EuNiGa6 (space group P4/mmm) / HSE06 (remark: doubtful) / spin polarisation near the Fermi level -0.32 %
rhombohedral Ba₆Re₂N₆O (space group No. 148), (0001) biaxial strain, ε = +1.6% / PBEsol / spin polarisation near the Fermi level -3.66 % / largest spin moment on one atom 0.026 μB / energy relative to the unstrained cell 4.520 meV/atom / mean in-plane stress, positive in tension 2.009 GPa
rhombohedral barium molybdenum fluoride (BaMoF₆) (space group No. 148) / PBEsol / spin polarisation near the Fermi level 100 % / largest spin moment on one atom 1.676 μB
tetragonal calcium cobalt germanide (CaCo₂Ge₂) (space group No. 139), using the CaCo₂Sn₂ cell parameters / PBEsol / spin polarisation near the Fermi level 23.37 % / largest spin moment on one atom 0.178 μB
monoclinic iron manganese oxide (FeMnO₃) (space group No. 11), under 12 GPa / PBEsol (remark: doubtful: two programs disagree under PBEsol) / spin polarisation near the Fermi level -62.96 %
hexagonal uranium nickel antimonide (UNiSb) (space group No. 194) / HSE06 / spin polarisation near the Fermi level 37.36 % / largest spin moment on one atom 2.328 μB
rhombohedral cesium iridium fluoride (CsIrF₆) (space group No. 166), under uniaxial strain of -0.75% in the [0001] direction / vdW-DF-C09 / spin polarisation near the Fermi level -100 % / largest spin moment on one atom 1.165 μB
NbMoTi2O8 (space group C222) / LDA / spin polarisation near the Fermi level 42.78 % / largest spin moment on one atom 1.105 μB
tetragonal intermetallic Co₅Mo₃ (space group No. 123) / r2SCAN (remark: not the ground state) / spin polarisation near the Fermi level -18.76 % / shear modulus (Hill average) 58.87 GPa / Young's modulus (Hill average) 162.1 GPa / elastic constant C11 264.3 GPa / elastic constant C12 257.6 GPa / elastic constant C13 178.3 GPa
monoclinic cobalt ruthenium nickel silicide (Co₃RuNi₄Si₄) (space group No. 6) / PBEsol / spin polarisation near the Fermi level -7.69 % / largest spin moment on one atom 0.286 μB
Nb2Re2STe7 (space group P3m1) / r²SCAN+rVV10 (remark: doubtful: the cells may be in different spin or electronic states, so their differences needn't come from the stated change) / spin polarisation near the Fermi level 31.70 %
cubic intermetallic CoPt₇ (space group No. 225), (001) biaxial strain, ε = -1% / r2SCAN / spin polarisation near the Fermi level -15.24 % / largest spin moment on one atom 2.358 μB / orbital moment of the most magnetic element 0.041 μB / energy relative to the unstrained cell 3.010 meV/atom / mean in-plane stress, positive in tension -3.317 GPa
rhombohedral intermetallic IrCo₃Pt (space group No. 160) / PBEsol / spin polarisation near the Fermi level -26.89 % / largest spin moment on one atom 1.789 μB
tetragonal intermetallic CePt₂Al₂ (space group No. 129) / r2SCAN / spin polarisation near the Fermi level 39.20 % / largest spin moment on one atom 0.852 μB
cubic intermetallic Fe₇Ni (space group No. 225) / r²SCAN+rVV10 (remark: not the ground state) / spin polarisation near the Fermi level -73.32 % / largest spin moment on one atom 2.909 μB
tetragonal barium ruthenium lead sulfide (Ba₂RuPbS₆) (space group No. 123), under 4 GPa / PBEsol (remark: doubtful) / spin polarisation near the Fermi level -42.73 %
tetragonal intermetallic Hf₂VAl (space group No. 123) / TASK / spin polarisation near the Fermi level -69.19 % / largest spin moment on one atom 2.164 μB
Fe6IrAl (space group R-3m) / PBEsol / spin polarisation near the Fermi level -22.81 % / shear modulus (Hill average) 82.78 GPa / Young's modulus (Hill average) 218.4 GPa / elastic constant C11 361.0 GPa / elastic constant C12 143.4 GPa / elastic constant C13 101.4 GPa
cubic cesium thallium ruthenium fluoride (CsTlRuF₆) (space group No. 216) / WC / spin polarisation near the Fermi level -100 % / largest spin moment on one atom 1.511 μB
orthorhombic intermetallic MnOs₆Al₅ (space group No. 65) / PBEsol (remark: doubtful) / spin polarisation near the Fermi level 4.97 % / largest spin moment on one atom 2.309 μB
trigonal intermetallic Ti₃Ru₄Ni₂Al₃ (space group No. 164) / TM / spin polarisation near the Fermi level 9.77 % / largest spin moment on one atom 0.339 μB
tetragonal intermetallic WMn₂Al (space group No. 123) / PBEsol (remark: doubtful) / spin polarisation near the Fermi level -52.68 % / magnetocrystalline anisotropy (positive for an easy axis) -0.058 meV/atom / magnetocrystalline anisotropy per volume (positive for an easy axis) -0.741 MJ/m³
cubic vanadium chromium manganese germanide (VCrMnGe) (space group No. 216), under uniaxial strain of -3.6% in the [110] direction / WC (remark: doubtful: differences from other cells or methods may come from unequal k-meshes, smearings or other settings) / spin polarisation near the Fermi level -54.40 % / largest spin moment on one atom 1.181 μB / magnetocrystalline anisotropy (positive for an easy axis) -0.005 meV/atom / magnetocrystalline anisotropy per volume (positive for an easy axis) -0.066 MJ/m³
hexagonal cerium gold germanide (CeAuGe) (space group No. 186), (11-20) biaxial strain, ε = -1.6% / PBEsol / spin polarisation near the Fermi level 86.14 % / largest spin moment on one atom 0.796 μB / energy relative to the unstrained cell 5.703 meV/atom / mean in-plane stress, positive in tension -2.476 GPa; vs experiment: unstrained CeAuGe (P63mc): ordered moment 1.1 μB (for Ce, neutron powder diffraction)